Simulation summary

compound & symmetry & system & theory & remark & result & measured \\
\hline
Al₄SbPAs₂ & Pm & neutral P vacancy, 32-atom cell & r2SCAN & - & mean radial displacement of the defect's first coordination shell (positive outward) -0.161 Å; largest displacement magnitude among host-lattice atoms 0.504 Å & - \\
Ge3Si & P63mc & (10-10) surface, 6.9 Å film, hydrogen-capped & LDA & doubtful: it includes the strain energy of another functional's geometry & surface energy referenced to the bulk and molecular H₂ 0.150 J m-2 & - \\
NiPtSi₂ & Pmn2₁ & (100)-oriented surface, 3.5 Å film & PBEsol & - & mean nearest-neighbor separation 2.239 Å; film thickness measured between the outermost atomic centers 1.787 Å; min. internuclear distance 2.193 Å & - \\
MoV₄Ta & F4̄3m & - & PBEsol & - & lattice parameter along the a axis 6.994 Å & - \\
CdZn2O3 & Cmc21 & neutral Cd vacancy, 24-atom cell & LDA & doubtful: the moment doesn't fit the electron count, so bands are partly filled on this k-mesh & total magnetization of the cell 1.754 μ_B; maximum atom-resolved spin moment 0.431 μ_B & - \\
NbLuSe₄ & P6̄m2 & substitutional Ti impurity at the Nb site, under -1% of biaxial strain in the (0001) plane, 1 in 4 & MACE-MPA-0 (machine-learned potential) & doubtful: it includes the strain energy of another functional's geometry & energy of substitution -0.60 eV & - \\
nickel sesquioxide (Ni₂O₃) & R3̄c & (0001)-oriented surface, 8.8 Å film & r2SCAN & - & E_vac − E_VBM 5.54 eV & - \\
ZnMg₄O₅ & Immm & (001)-oriented surface, 22.4 Å film & PBEsol & - & E_vac − E_VBM 4.64 eV & - \\
Co₂Mg & P6₃/mmc & (101̄0)-oriented surface, 8.2 Å film & PBEsol & - & surface energy γ 1.77 J m-2 & - \\
Ge₂ZrTiO₈ & I4̄ & - & HSEsol & - & calculated bandgap 4.26 eV & - \\
orthorhombic tridymite (silica) & C222₁ & - & HSE06@PBE & - & calculated smallest direct gap 7.387 eV & SiO2 (P42/mnm): optical gap = 8.75 eV (single crystal, 290 K, optical absorption threshold) \\
SnSi₄C₅ & Cm & - & PBE & - & calculated largest Eg near the Fermi energy 1.186 eV; calculated energy separation between the highest filled and lowest empty states 1.186 eV & - \\
Hf2TiS6 & C2/m & sheet, 2 layers & HSE03 & - & EA 5.42 eV & - \\
Pt2HgSe3 & P-3m1 & Au substituting for Pt (6-fold site), 12.5% Au & LDA & - & electronic DOS in a window of about ±0.4 eV centered on the Fermi energy 0.216 states/eV per atom & - \\
Re₃NbS₄Te₄ & R3m & neutral Te vacancy (next to 3 Re), 24-atom cell & PBE & - & electronic DOS in a window of about ±0.4 eV centered on the Fermi energy 0.477 states/eV per atom & - \\
InSn & C2/m & - & r2SCAN & - & E_form 0.12 eV atom⁻¹ & - \\
MoW₃Se₅Te₃ & P3m1 & neutral Se on the Te site (site 2 of 3), 36-atom cell, from the pure elements & r2SCAN+rVV10 & doubtful: it includes the strain energy of another functional's geometry & formation energy -0.92 eV & - \\
Ga₂AlAs₃ & P3m1 & (112̄0)-oriented surface, 10.0 Å film & r2SCAN+D3(BJ) & - & E_vac − E_VBM 5.32 eV & - \\
MoW & Cmme & (010)-oriented surface, 8.9 Å film & EAM (force field) & - & surface energy γ 2.36 J m-2 & - \\
Sc₃GaB₂N₆ & Cm & - & PBE & - & one-third of the trace of the high-frequency dielectric tensor 7.083; n_avg (long-wavelength limit, mean over directions) 2.661 & - \\
tetragonal hafnia & - & (100)-oriented surface, 7.1 Å film & LDA & - & E_vac − E_VBM 6.06 eV & - \\
SnNbS₄ & P2/m & two-dimensional crystal, 2 layers & PBE+D3(BJ) & - & cleavage energy Ecl 0.42 J m-2 & - \\
In₅As₄Sb & I4̄m2 & (100)-oriented surface, 8.8 Å film & PBEsol & - & E_vac − E_VBM 4.73 eV & - \\
Ti₃Zn₂O₈ & R3̄m & (0001)-oriented surface, 14.1 Å film & rigid-ion Morse (force field) & - & surface energy γ 0.69 J m-2 & - \\